Calculations on Cd$_5$S$_3$Se$_2$ (space group R3m) (+2% biaxial strain in the (0001) plane, other dimensions held) with DFT (PBEsol) yield an energy relative to the unstrained cell of 8.108 meV/atom and a mean in-plane stress, positive in tension of 2.396 GPa.
With DFT-LDA, we obtain for SnGeSe$_4$ (space group P2$_1$/c) (-0.8% uniaxial strain along [010]) (remark: doubtful) a density of states within about 0.4 eV of the Fermi level of 0.268 states/eV per atom.
Calculations on CoRhAl$_2$ (space group P4/mmm) with r2SCAN meta-GGA yield a density of states within about 0.2 eV of the Fermi level of 0.269 states/eV per atom, a mean Fermi velocity of 4.844 10⁵ m/s, a spin polarisation near the Fermi level of 48.52 % and a largest spin moment on one atom of 0.648 μB.
Calculations on Au$_3$InGe$_4$ (space group P$\bar{3}$m1) with PET-MAD-S 1.6 (machine-learned potential) yield a lowest optical phonon at the zone centre (negative if imaginary) of 13.62 cm⁻¹.
Calculations on MgAl (space group P2/m) (-0.5% uniaxial strain along [001]) with r2SCAN meta-GGA (remark: doubtful) yield a density of states within about 0.2 eV of the Fermi level of 0.420 states/eV per atom.
When CsCl (Pm-3m) is measured, the highest zone-centre phonon is 101 cm⁻¹ (film, far-infrared transmission). With revPBE, we obtain for B2 CsCl (+1.5% biaxial strain in the (001) plane, other dimensions held) (remark: without LO-TO splitting) a top optical phonon of 63 cm⁻¹.
Calculations on Pa$_3$Sb$_4$ (space group I$\bar{4}$3d) (+1% uniaxial strain along [110]) with DFT (PBEsol) yield a density of states within about 0.4 eV of the Fermi level of 2.167 states/eV per atom, an energy relative to the unstrained cell of 1.002 meV/atom and a uniaxial stress, positive in tension of 1.154 GPa.
With DFT (PBEsol), we obtain for Ga5N2As3 (space group C2) (-1% biaxial strain in the (100) plane) a lattice constant a of 11.38 Å, a lattice constant b of 5.128 Å, a lattice constant c of 8.043 Å, a density of 5.849 g/cm³, a mean distance to the nearest neighbour of 2.110 Å and a shortest distance from N to its first shell of neighbours of 1.967 Å.
With r2SCAN+D4, we obtain for Ag$_2$ClI (space group P4mm) a volume of 26 Å³ per atom.
Experiment gives Ga0.5In0.5P (alloy, F-43m) a band gap of 1.85 eV (direct). Calculations on InGaP2 (space group Pmn21) with GLLB-SC yield a calculated band gap of 1.8 eV.
With DFT (PBE), we obtain for Ba2ZrTiO6 (space group Pmm2) (-2.25% biaxial strain in the (001) plane) an energy relative to the unstrained cell of 13.79 meV/atom and a mean in-plane stress, positive in tension of -6.384 GPa.
As measured, Si0.5Ge0.5 (alloy, amorphous) has an optical gap of 1.43 eV (film, hydrogenated a-Si,Ge:H, about 50 at.% Ge, magnetron sputtered, Tauc plot). Calculations on SiGe (space group Pmma) with PBE0@PBE yield a calculated band gap of 1.5 eV.
With DFT (PBE), we obtain for La$_2$Co$_3$ (space group Cmce) (+3% uniaxial strain along [100], other dimensions held) a net moment of 0.4 μB per atom.
With HSEsol, we obtain for Sc$_2$Co$_2$N$_3$Cl$_3$ (space group P$\bar{6}$m2) (remark: not the ground state) a net moment of 0.5 μB per atom.
Calculations on Ba$_2$SnPbO$_6$ (space group P4/mmm) (at 2.5 GPa) with DFT (PBEsol) yield a volume of 15 Å³ per atom.
With DFT (PBEsol), we obtain for LiLu$_4$AlSe$_8$ (space group F$\bar{4}$3m) (+2.4% biaxial strain in the (110) plane, other dimensions held) a mean electron mass of 0.24 electron masses.